Simulation summary

Ti3TaAl2N2 in P-3m1
functional: PBEsol
electronic density of states near the Fermi level (within about 0.4 eV): 0.393 states/eV per atom

Sr3NiSb2O9 in P-3m1
functional: HSE06
volume: 12.7 A^3/atom

Ga3PAsSb in P3m1, +2% uniaxial strain along [0001], other dimensions held
functional: r2SCAN
ΔE vs. the undeformed cell: 4.093 meV/atom
uniaxial stress (tension positive): 2.794 GPa

CdZnSSe in R3m, +3.38% shear strain between [1-100] and [0001]
functional: PBEsol
calculated band gap: 0.70 eV
observed: Cd0.5Zn0.5S0.5Se0.5 (wurtzite, P63mc): band gap = 2.43 eV (film, 300 K, optical transmission)

rhombohedral Bi, +0.75% uniaxial strain along [11-20]
functional: PBEsol
volume: 34.5 A^3/atom
observed: unstrained Bi (R-3m): volume = 35.07 Å³/atom (78 K, diffraction)

WCoNiCu in Pmmm
functional: HSE06
remark: without LO-TO splitting
highest optical phonon frequency at Γ: 268 cm^-1

Bi2RuTiO6 in R-3m
functional: r2SCAN
cell parameter a: 5.484 Å
lattice parameter c: 14.78 Å
ρ: 8.579 g/cm3
mean distance to the closest neighbouring atom: 2.049 Å
min. Ru–1NN distance: 2.069 Å
longest center-to-vertex distance in the Ru coordination polyhedron: 2.069 Å

Y2Ni6AlTl3 in C2/m, +3% biaxial strain in the (100) plane
functional: r2SCAN
electronic density of states near the Fermi level (within about 0.4 eV): 0.817 states/eV per atom
ΔE vs. the undeformed cell: 9.482 meV/atom
mean in-plane normal stress in the tension-positive convention: 2.784 GPa

BeCd6Te7 in R3
functional: PET-OMAD-S (machine-learned potential)
remark: without LO-TO splitting
highest optical phonon frequency at Γ: 414 cm^-1

Zn6STe5 in P3m1, +3% biaxial strain in the (10-10) plane, other dimensions held
functional: PBEsol
calculated min. direct gap: 0.308 eV

Pb4Sn2Se5Te in P3m1, at 4 GPa
functional: CAM-B3LYP+SOC
volume: 28.6 A^3/atom

ordered Hf0.5Ti0.5Fe2 in P-3m1
functional: PBEsol
volume: 12.8 A^3/atom

W2Sn3S6Se4 in P3m1
functional: HSE06
electronic density of states near the Fermi level (within about 0.4 eV): 0.142 states/eV per atom

C2H4N4 in P2_1/c
functional: r²SCAN+rVV10
electron effective mass m*: 1.09 m_0

SrCd2YTe4 in Imma, Imma order with 46% unlike pairs
functional: MACE-MPA-0 (machine-learned potential)
formation energy from the elements: -0.94 eV atom⁻¹

CoCu6Al7 in P2/m
functional: r2SCAN
calculated band gap: 0.00 eV

Zn2Ge3 in C2/m
functional: PET-OMat-S (machine-learned potential)
remark: without LO-TO splitting
highest optical phonon frequency at Γ: 168 cm^-1

W5MoNi2 in P-4m2
functional: r²SCAN+rVV10
electronic density of states near the Fermi level (within about 0.2 eV): 1.002 states/eV per atom

C3Te2 in Cmce, at 4 GPa
functional: r²SCAN+D3(BJ)
ρ: 5.664 g/cm3
mean distance to the closest neighbouring atom: 1.638 Å
min. C–1NN distance: 1.300 Å
longest center-to-vertex distance in the C coordination polyhedron: 1.300 Å
ΔV/V_0: -33.99 %

RhCo4Ga5 in P4/mmm, +0.5% uniaxial strain along [001]
functional: r2SCAN
remark: doubtful
volume: 12.0 A^3/atom

CdGa2 in I4/mmm
functional: r2SCAN
ρ: 7.210 g/cm3
mean distance to the closest neighbouring atom: 2.922 Å
average distance from the Cd site to its 12 nearest neighbors: 3.057 Å

Cr4Ru in I4/m
functional: MACE-MPA-0 (machine-learned potential)
formation energy from the elements: 0.09 eV atom⁻¹

orthorhombic MnCoSi in Pnma, +2% uniaxial strain along [010], other dimensions held
functional: PBEsol
electronic density of states near the Fermi level (within about 0.4 eV): 0.695 states/eV per atom
spin polarization ratio near the Fermi energy: -23.73 %
highest spin magnetic moment among all atomic sites: 2.814 Bohr magnetons
ΔE vs. the undeformed cell: 3.647 meV/atom
uniaxial stress (tension positive): 5.480 GPa
observed: unstrained MnCoSi (Pnma): ordered moment = 2.2 μB (powder, for Mn, neutron diffraction)

MgCd4S3Se2 in R3m
functional: PET-OMAD-S (machine-learned potential)
softest optical mode frequency at q = 0 (negative if unstable): 24.18 cm^-1